First-principles data

Zn3HgW2O8 [P1], -2.4% uniaxial strain along [001] by PET-MAD-S 1.6 (machine-learned potential) → atomic volume 13.9 Å³/atom
B$_5$PAsSb$_3$ [R3m, rhombohedral], -1.5% biaxial strain parallel to (10$\bar{1}$0) by DFT (r2SCAN) → atomic volume 15.5 Å³/atom
MgPtPd$_2$ [P4/mmm, tetragonal] by DFT-PBEsol → atomic volume 14.9 Å³/atom
ordered K$_{0.5}$Na$_{0.5}$PbBr$_3$ [R3, rhombohedral] by DFT (r2SCAN) → atomic volume 36.1 Å³/atom
monoclinic Ag$_2$CO$_3$ by r2SCAN+rVV10+SOC → atomic volume 12.1 Å³/atom [experiment: volume 12.57 Å³/atom (diffraction)]
ordered Zn$_{0.75}$Hg$_{0.25}$S$_{0.25}$Se$_{0.5}$Te$_{0.25}$ [Pmm2, orthorhombic] by PET-OMAD-S (machine-learned potential) → atomic volume 24.4 Å³/atom
CsAuF$_6$ [R$\bar{3}$m, rhombohedral], -0.5% biaxial strain parallel to (0001) by PET-MAD-S 1.6 (machine-learned potential) → atomic volume 18.5 Å³/atom
Ca$_2$Al$_2$Se$_5$ [Ima2, orthorhombic] by r2SCAN0 → atomic volume 24.3 Å³/atom
BaScGeF [P4/nmm] by DFT-PBEsol → atomic volume 24.4 Å³/atom
Al4CN2O [I-42m] by SCAN → atomic volume 10.7 Å³/atom
TaCr2 [Fd-3m], +0.75% biaxial strain in the (111) plane by DFT (r2SCAN) → atomic volume 13.8 Å³/atom [experiment: unstrained TaCr2 (P63/mmc): volume 14.11 Å³/atom (diffraction)]
VW [Cmmm] by r2SCAN+SOC → atomic volume 14.6 Å³/atom
MgO [Fm-3m], +1% uniaxial strain along [001] by DFT (r2SCAN) → atomic volume 9.3 Å³/atom [experiment: unstrained MgO (Fm-3m): volume 9.44 Å³/atom (diffraction)]
ordered TiSi$_{0.5}$Ge$_{0.5}$ [Cmmm, orthorhombic] by r2SCAN-L → atomic volume 15.3 Å³/atom
Zr$_3$V$_3$SiAs$_2$ [P$\bar{6}$2m, hexagonal] by DFT (r2SCAN) → atomic volume 16.7 Å³/atom
Ag$_2$HgSiSTe$_3$ [Cm, monoclinic] by B3LYP → atomic volume 32.1 Å³/atom
ordered Mg$_{0.4}$Hg$_{0.2}$Zn$_{0.4}$S [I$\bar{4}$m2, tetragonal], 1.5 GPa by DFT (r2SCAN) → atomic volume 21.5 Å³/atom
InSn$_2$ [C2/m, monoclinic] by r2SCAN+D3(BJ)-ATM → atomic volume 26.6 Å³/atom
Zn$_2$GeTe$_4$ [I$\bar{4}$, tetragonal] by HSEsol → atomic volume 29.1 Å³/atom
Ca2HfZrSbP3 [Pm], +0.5% biaxial strain in the (001) plane by PET-MAD-S 1.6 (machine-learned potential) → atomic volume 22.9 Å³/atom
Hf$_4$N$_4$At$_3$Br [Fmm2, orthorhombic] by rVV10 → atomic volume 24.7 Å³/atom
Ga$_4$AlP$_2$N$_2$Sb [Imm2, orthorhombic] by DFT (r2SCAN) → atomic volume 17.3 Å³/atom
GeSnO4 [P21/c] by DFT (r2SCAN) → atomic volume 10.6 Å³/atom
Au$_2$CuSn [R3m, rhombohedral] by SevenNet-0 (machine-learned potential) → atomic volume 19.7 Å³/atom
2H-SnS$_2$ [P$\bar{3}$m1, trigonal] by r2SCAN+D3(BJ) → atomic volume 23.0 Å³/atom
PbGe$_9$ [I$\bar{4}$m2, tetragonal] by DFT-PBEsol → atomic volume 24.5 Å³/atom
CuPdAg4 [C2/m] by r2SCAN+SOC → atomic volume 15.9 Å³/atom
ZrCdZn$_2$ [F$\bar{4}$3m, cubic] by DFT (LDA) → atomic volume 16.7 Å³/atom
CuPS$_3$ [P4$_2$/mnm, tetragonal], 8 GPa by SCAN+rVV10 → atomic volume 17.1 Å³/atom
AlBN$_2$ [R3m, rhombohedral], 6 GPa by LAK → atomic volume 8.1 Å³/atom
TaMoVCrC$_2$ [P4mm, tetragonal] by hybrid DFT (HSE06) → atomic volume 11.3 Å³/atom
Be2Ge2P3Sb [C2] by DFT (r2SCAN) → atomic volume 19.2 Å³/atom